formula & symmetry & case & method & remark & result & lab value \\
\hline
NaO$_3$Br & No. 198 & - & DFT-r2SCAN & doubtful & formation energy -0.7 eV per atom & formation enthalpy -334.1 kJ/mol (298.15 K, National Bureau of Standards evaluation of thermochemical measurements) \\
3R-S$_{2}$W & - & 2D form, 2-layer-thick film & PBE+D3(BJ) & - & average nearest-neighbor distance ⟨d$_{NN}$⟩ 2.409 Å; thickness t measured between outermost atomic centres 9.219 Å; mean spacing of neighbouring layers 6.066 Å & - \\
V & Im-3m & (110) surface, 10.5 Å film & DFT-PBEsol & - & WF 4.9 eV & V (Im-3m): work function 4.44 eV (contact potential) \\
spinel MgSe$_{4}$Y$_{2}$ & - & - & DFT-PBE & - & cell parameter a 11.68 Å & a = 11.571 Å (powder XRD) \\
GeP & - & neutral germanium vacancy (VGe) (site 2 of 3) in a sheet, 36-atom simulation cell, Ge-rich chemical potentials & DFT-PBEsol & doubtful: it includes the strain energy of another functional's geometry & E$_{form}$ 4.0 eV & - \\
MgZn3O4 & P3m1 & (11-20) surface, 4.9 Å film & DFT-PBEsol & - & E$_{vac}$ − E$_{VBM}$ 5.8 eV & - \\
cubic Cd$_{4}$SSe$_{3}$ & P$\bar{4}$3m & - & DFT-PBE & doubtful: it includes the strain energy of another functional's geometry & mixing enthalpy with respect to F$\bar{4}$3m CdSe and F$\bar{4}$3m CdS 4.309 meV/atom & - \\
Ba2TiPbO6 & P4mm & neutral Ti interstitial, 30-atom cell & HSEsol & - & calculated maximum gap around the Fermi energy 2.259 eV; calculated energy of the lowest unoccupied state relative to the highest occupied state 2.259 eV & - \\
tetragonal C$_{2}$NbTi & P4/mmm & (110) surface plane, slab thickness = 8.8 Å & DFT-PBE & - & DOS near E$_{F}$ (about ±0.2 eV) 0.232 states/eV per atom & - \\
monoclinic GeHf$_{2}$O$_{8}$Zr & P2/m & neutral lithium interstitial defect (Li$_{\mathrm{i}}$), supercell size: 24 atoms & DFT-r2SCAN & - & greatest distance moved by any host atom 0.348 Å & - \\
orthorhombic BCo & Pnma & (100) surface plane, slab thickness = 7.6 Å & rVV10 & doubtful: it includes the strain energy of another functional's geometry & specific surface energy 3.2 J/m^2 & - \\
monoclinic S$_{4}$SnZr & Pc & neutral antisite sulfur on the tin sublattice (SSn), supercell size: 24 atoms & DFT-PBEsol & - & calculated maximum gap around the Fermi energy 0.481 eV; calculated energy of the lowest unoccupied state relative to the highest occupied state 0.481 eV & - \\
trigonal CdPb$_{2}$S$_{2}$Se & P$\bar{3}$m1 & (10$\bar{1}$0) surface plane, slab thickness = 14.2 Å & SevenNet-0 (machine-learned potential) & - & specific surface energy 0.3 J/m^2 & - \\
wurtzite TeZn & - & (10$\bar{1}$0) surface plane, slab thickness = 7.5 Å & PW91 & - & E$_{vac}$ − E$_{VBM}$ 5.3 eV & TeZn (phase not stated): ionisation energy 5.76 eV (photothreshold) \\
tetragonal BaO$_{3}$Ti & P4mm & - & rigid-ion Morse (force field) & doubtful & average volume per atom 13 Å3/atom & volume 12.86 Å³/atom (diffraction) \\
zinc-blende GeSn & - & - & PET-OMat-S (machine-learned potential) & - & formation energy 0.0 eV per atom & - \\